Calculated properties

r2SCAN run on C4ReW3 (P-6m2, #187), neutral C monovacancy (V_{C}), C-rich regime finished: defect formation energy = 2.65 eV
r2SCAN run on GdVO4 (gadolinium vanadate) (I4_1/a, #88) finished: atomic volume = 12.2 A^3/atom [observed: GdVO4 (I41/amd): volume 13.63 Å³/atom (diffraction)]
PBEsol run on BNiW (101) (Pnma, #62), NM calculation finished: surface energy per unit area = 3.62 J/m2
r2SCAN run on SnS (P213) finished: heat of formation = -0.45 eV atom⁻¹ [observed: SnS (Pnma): formation enthalpy -0.52 eV per atom]
r2SCAN run on TaPd2 (Immm) finished: elastic shear modulus = 78 GPa, elastic modulus (E) = 210 GPa
r2SCAN run on CaCu4La (Imm2, #44) finished: net spin moment = 0.00 μ_B/atom
r2SCAN run on InO6ScSnZn (01-15) (R3, #146) finished: surface energy per unit area = 1.53 J/m2
r2SCAN+U run on AgCa11Co8Ge12O48 (C2, #5) finished: computed band gap = 0.87 eV
r2SCAN+rVV10 run on CrN4OZn4 (I-4, #82) finished: atomic volume = 11.2 A^3/atom
PET-OMat, by classical dynamics at 300 K run on Sb2TbY (P4/mmm, #123), temperature: 1200 finished: linear expansion coefficient α at 300 K from uMLIP molecular dynamics = 12.1 10⁻⁶/K
r2SCAN run on ScHf4C5 (I4/m) finished: mass per unit volume = 10.87 g/cm3, formation energy with respect to competing phases = 29 meV/atom, cohesive energy E_c = 7.71 eV atom⁻¹, density of states at the Fermi energy = 0.24 per eV per atom
r2SCAN run on L21 Co2SnZr finished: maximum local magnetic moment = 1.26 μ_B, magnetic polarization J = 0.38 T, spin polarization ratio at the Fermi energy (absolute value) = 100 %, energy of the lowest non-ferromagnetic order relative to the ferromagnetic state = 118 meV per magnetic atom [observed: saturation moment per atom 0.378 μB (at 4.2 or 5 K)]
r2SCAN run on As3Si5Ta4 (P4mm, #99) finished: bulk modulus B = 174 GPa
r2SCAN run on Al2AsMgSbSe4 (P3m1, #156) finished: atomic volume = 26.5 A^3/atom
r2SCAN run on AlN3Sc4 (170) (Cmcm, #63) finished: surface energy per unit area = 1.50 J/m2
r2SCAN+U with 0 eV on V run on gamma′-vanadium pentoxide, element: O, u: V 0 finished: formation energy of a surface O vacancy = 1.86 eV
r2SCAN+rVV10 run on beta-AgI (P63mc), (11-20) surface finished: electron affinity χ from a semilocal functional = 4.12 eV, IE (semilocal DFT) = 5.91 eV
HISS run on B3FN2O (Pnma, #62) finished: computed E_g (HISS) = 7.21 eV, offset of the lowest direct gap above the band gap calculated with HISS = 0.25 eV
r2SCAN run on FeGe2Zr (100) (Pbam, #55) finished: electron work function = 3.90 eV
r2SCAN run on Ba2Nb2O5N (I4/mmm) finished: bulk modulus B = 189 GPa
r2SCAN run on Ag5CuHg2Pd8 (C2/m, #12) finished: mass per unit volume = 12.00 g/cm3, formation energy with respect to competing phases = 44 meV/atom, cohesive energy E_c = 3.34 eV atom⁻¹, density of states at the Fermi energy = 0.45 per eV per atom
r2SCAN run on AuO3Y (Pbcm, #57), neutral O monovacancy (V_{O}), O-rich regime finished: defect formation energy = 1.93 eV
HSE06 run on Al2SeS (R3m) finished: heat of formation = -0.91 eV atom⁻¹
r2SCAN+rVV10 run on Bi2Cs4O5 (01-1) (P-1, #2) finished: surface energy per unit area = 0.24 J/m2
HSE06 run on Li4O6TeZn (Fddd, #70) finished: atomic volume = 9.1 A^3/atom
r2SCAN run on zinc-blende silicon carbide (110) finished: non-dissociative CH4 adsorption energy with the r2SCAN functional = -0.09 eV
r2SCAN run on La3LiO12Sb2SrZn (P2_1, #4) finished: elastic shear modulus = 60 GPa, elastic modulus (E) = 154 GPa
r2SCAN run on C41Si39 (P1, #1) finished: atomic volume = 10.2 A^3/atom
r2SCAN+U run on CrMoO4 (C2/m, #12) finished: atomic volume = 12.3 A^3/atom
RPBE run on GeLa4N3 (101) (P2_1/m, #11) finished: N adsorption energy (RPBE) = -0.47 eV
vdW-DF-cx run on Ge2AsS2 (C2/m) finished: mass per unit volume = 4.33 g/cm3, formation energy with respect to competing phases = 134 meV/atom, density of states at the Fermi energy = 0.29 per eV per atom
G0W0 from r2SCAN run on Ag2As3Li7 (Cc, #9), start: r²SCAN finished: smallest direct quasiparticle gap from G0W0 on top of r2SCAN = 1.39 eV, r2SCAN-based G0W0 direct–fundamental gap difference = 0.00 eV